Calculated properties

formula & symmetry & system & method & average volume per atom [Å3/atom] & measured \\
\hline
Ti$_{3}$Eu$_{2}$Na$_{2}$O$_{10}$ & I4/mmm, no. 139 & - & r2SCAN meta-GGA & 12.1 & - \\
LuCuSi & P63/mmc & - & r2SCAN meta-GGA & 17.5 & - \\
FeCdCl$_{4}$ & P$\bar{4}$2c, no. 112 & - & r2SCAN+U & 28.9 & - \\
MnCuKS$_{2}$ & I$\bar{4}$m2, no. 119 & - & DFT (PBE) & 20.5 & - \\
Bi$_{2}$SrO$_{4}$ & C2/m, no. 12 & - & r2SCAN+rVV10 & 17.8 & - \\
Be$_{11}$Fe$_{6}$Y$_{2}$ & R$\bar{3}$m, no. 166 & non-spin-polarized & r2SCAN meta-GGA & 10.7 & - \\
SnMn$_{4}$Te$_{2}$ & I4/mmm, no. 139 & - & r2SCAN+rVV10 & 25.7 & - \\
Zn$_{2}$AuCuPd & P4/nmm, no. 129 & non-spin-polarized & r2SCAN meta-GGA & 14.1 & - \\
YBO$_{3}$ & Pnma, no. 62 & - & r2SCAN+U & 12.0 & YBO3 (Cmcm): volume 10.89 Å³/atom (diffraction) \\
GaLi$_{5}$S$_{4}$ & P2$_{1}$/m, no. 11 & - & DFT (PBE) & 17.0 & - \\
WO2 & Pbcn & - & r2SCAN meta-GGA & 10.9 & WO2 (P21/c): volume 11.09 Å³/atom (diffraction) \\
BiPb$_{2}$CsO$_{6}$ & C2/m, no. 12 & - & r2SCAN meta-GGA & 22.3 & - \\
Sn$_{3}$Ni$_{2}$Lu$_{12}$ & I4/mmm, no. 139 & - & r2SCAN meta-GGA & 25.2 & - \\
Pb2CdF6 & Immm & - & PBE0 & 16.0 & - \\
VKCl$_{2}$F$_{2}$ & P4/mbm, no. 127 & - & r2SCAN+U & 20.4 & - \\
CaSn2I6 & R-3m & - & r2SCAN+rVV10 & 40.6 & - \\
PbMgC$_{2}$O$_{6}$ & R32, no. 155 & - & r2SCANh & 11.6 & - \\
Mn$_{4}$Li$_{3}$O$_{8}$ & C2/m, no. 12 & - & r2SCAN meta-GGA & 9.5 & - \\
CdCu$_{2}$SiS$_{4}$ & Pmn2$_{1}$, no. 31 & - & r2SCAN+rVV10 & 18.9 & volume 19.24 Å³/atom (diffraction) \\
cubic perovskite CoRbF$_{3}$ & - & - & r2SCAN+U & 14.0 & - \\
Si$_{2}$P$_{3}$H$_{5}$ & R3, no. 146 & - & r2SCAN meta-GGA & 19.6 & - \\
antiperovskite AlSc$_{3}$C & - & - & DFT (PBE) & 18.3 & - \\
Ni$_{6}$FeMn & P4/mmm, no. 123 & - & r2SCAN meta-GGA & 11.0 & - \\
Ga$_{2}$Mn$_{3}$Lu$_{3}$Si & P$\bar{6}$2m, no. 189 & - & r2SCAN meta-GGA & 18.8 & volume 18.78 Å³/atom (diffraction) \\
CaSe·2H$_{2}$O & P4mm, no. 99 & - & r2SCAN+rVV10 & 11.0 & - \\
Li$_{3}$K$_{2}$AsTe & R$\bar{3}$m, no. 166 & - & r2SCAN meta-GGA & 33.0 & - \\
TaAuCl$_{7}$ & C2, no. 5 & non-spin-polarized & r2SCAN+D4 & 28.7 & - \\
CuHfGe$_{2}$ & P4/nmm, no. 129 & - & r2SCAN meta-GGA & 16.1 & - \\
NdNiGa$_{2}$ intermetallic & Cmmm & - & DFT (PBE) & 19.3 & volume 19.02 Å³/atom (diffraction) \\
TaLaSrO$_{5}$ & C2/m, no. 12 & - & r2SCAN+rVV10 & 13.5 & - \\
Gd12Ru2Cu3Ag2 & Imm2 & - & r2SCAN meta-GGA & 26.0 & - \\
Ni$_{2}$W$_{2}$TaC$_{3}$ & I4/mmm, no. 139 & - & r2SCAN meta-GGA & 10.7 & - \\